According to DFT-r2SCAN, Zn2GeO4 [Imma] (on the lattice of Zn2SiO4) has a static k value of 10.5. In the lab, unstrained Zn2GeO4 (R-3) shows a static permittivity of 7.02 (polycrystal, infrared dispersion analysis).

At the DFT-r2SCAN level, RbScF2Br2 [P4/mmm] shows a static k value of 7.0.

At the DFT-r2SCAN level, hafnium germanate [I4_1/a, #88] (uniaxial strain ε = +2.4% along [100]) shows a static k value of 16.6.

At the DFT-PBEsol level, the rubidium magnesium gold selenide RbMgAuSe2 [Cmme, #67] shows a static k value of 12.2.

At the DFT-PBEsol level, Mg4TeS2Se [Pmm2, #25] shows a static k value of 7.4.

At the DFT (LDA) level, Sr2AsCl [R-3m] (+3% biaxial strain in the (0001) plane, other dimensions held) (remark: doubtful) shows a static k value of 17.1.

At the DFT-PBEsol level, α-boron (ε_biax = -1.2% in the (0001) plane) shows a static k value of 9.7. Measurements on unstrained B (β-rhombohedral, R-3m) find a static permittivity of 11.55 (DC).

According to DFT-r2SCAN, Y2TeSeF2 [C2/m] (+0.5% biaxial strain in the (010) plane) (remark: doubtful) has a static k value of 18.4.